First-principles data

SevenNet-0 (machine-learned potential) predicts that β-PtO$_{2}$ has a mean atomic volume of 11.3 Å³ per atom.
rev-vdW-DF2 gives Pt$_{3}$Ti$_{2}$S$_{3}$Se$_{7}$ (P3m1) a mean atomic volume of 20.7 Å³ per atom.
WC gives trigonal BaSi$_{2}$ (-2% uniaxial strain along [1-100]) a mean atomic volume of 24.7 Å³ per atom. In experiments on unstrained BaSi2 (P-3m1), the volume is 25.20 Å³/atom (diffraction).
HISS predicts that LuPdAl intermetallic (Pnma) has a mean atomic volume of 19.0 Å³ per atom.
r2SCAN+D3(BJ) predicts that B2F3I3 (P-6) (at 1 GPa) has a mean atomic volume of 25.5 Å³ per atom.
r2SCAN+D3(BJ) predicts that GaIn$_{7}$Se$_{4}$S$_{4}$ (P3m1) (-0.75% uniaxial strain along [0001]) has a mean atomic volume of 27.2 Å³ per atom.
DFT-PBEsol predicts that strontium copper bromide (SrCuBr$_{4}$) (I4/mcm) (remark: doubtful) has a mean atomic volume of 28.4 Å³ per atom.
DFT-PBEsol gives IrGa intermetallic (Pnma) a mean atomic volume of 14.7 Å³ per atom. In the lab, IrGa (Pm-3m) shows a volume of 13.55 Å³/atom (diffraction).
r2SCAN+D3(BJ) gives Bi3SbSeTe5 (R3m) (+1% biaxial strain in the (0001) plane) a mean atomic volume of 33.6 Å³ per atom.
HISS+SOC predicts that IrPtNi2Al4 (R-3m) has a mean atomic volume of 12.8 Å³ per atom.
r2SCAN+D3(BJ) predicts that CuAgC8N6 (Cm) has a mean atomic volume of 14.1 Å³ per atom.
DFT-r2SCAN predicts that Au$_{3}$Ni$_{4}$ intermetallic (C2/m) (spins alternating (010) planes) has a mean atomic volume of 13.6 Å³ per atom.
SevenNet-0 (machine-learned potential) predicts that MnPd (P4/mmm) (remark: not the ground state) has a mean atomic volume of 15.3 Å³ per atom. In experiments on it, the volume is 14.84 Å³/atom (diffraction).
DFT-r2SCAN gives SnZnCu$_{2}$S$_{2}$Se$_{2}$ (Fmm2) a mean atomic volume of 21.4 Å³ per atom.
vdW-DF-C09 predicts that indium telluride (In$_{2}$Te$_{3}$) (Imm2) has a mean atomic volume of 35.0 Å³ per atom. Experiment gives In2Te3 (F-43m) a volume of 35.18 Å³/atom (diffraction).
DFT-r2SCAN gives HfPt2Ni (I4/mmm) a mean atomic volume of 15.1 Å³ per atom.
r2SCAN+rVV10 predicts that IrTeF (P3m1) has a mean atomic volume of 18.5 Å³ per atom.
PBEsol+U gives potassium copper gallium fluoride (KCuGaF$_{6}$) (C2) a mean atomic volume of 14.9 Å³ per atom. Experimentally, KCuGaF6 (P21/c) has a volume of 13.52 Å³/atom (diffraction).
CHGNet 0.3.0+D3(BJ) (machine-learned potential) predicts that CO$_{2}$ (P4$_{2}$/mnm) (at 4 GPa) (remark: doubtful: it relaxed to a cell whose proportions differ from the given one's by over 8%) has a mean atomic volume of 10.9 Å³ per atom. In the lab, CO2 (Pa-3) at ambient pressure shows a volume of 14.82 Å³/atom (150 K, diffraction).
PET-OMat-S (machine-learned potential) predicts that KErO2 (R-3m) has a mean atomic volume of 16.0 Å³ per atom. In the lab, it shows a volume of 15.78 Å³/atom (diffraction).
DFT-r2SCAN gives SrCa3Au4 (P3m1) a mean atomic volume of 30.6 Å³ per atom.
HSE12s+SOC gives YNiPb (P63/mmc) a mean atomic volume of 21.1 Å³ per atom.
HSE06+D3 gives C$_{4}$H$_{5}$Cl$_{3}$O$_{3}$ (P$\bar{1}$) (at 6 GPa) a mean atomic volume of 9.9 Å³ per atom.
DFT-PBEsol predicts that La4Ni3O8 (I4/mmm) (at 4 GPa) has a mean atomic volume of 12.9 Å³ per atom. Experiment gives La4Ni3O8 (I4/mmm) at ambient pressure a volume of 13.72 Å³/atom (diffraction).